DFT results

- Na2Ge2Se5 in #63, uniaxial strain ε = -0.8% along [010]: MACE-MPA-0 (machine-learned potential) volume per atom 28.8 Å³/atom; vs experiment: unstrained Na2Ge2Se5 (Cmcm): volume 27.66 Å³/atom (diffraction)
- Sc2Ti2O7 in C2/m, +1.5% biaxial strain in the (010) plane: rigid-ion Morse (force field) volume per atom 13.4 Å³/atom
- tungsten(VI) sulfide in #191: GFN1-xTB (tight binding) volume per atom 27.6 Å³/atom
- orthorhombic dibarium silicate: SevenNet-0 (machine-learned potential) volume per atom 16.7 Å³/atom; vs experiment: volume 15.84 Å³/atom (diffraction)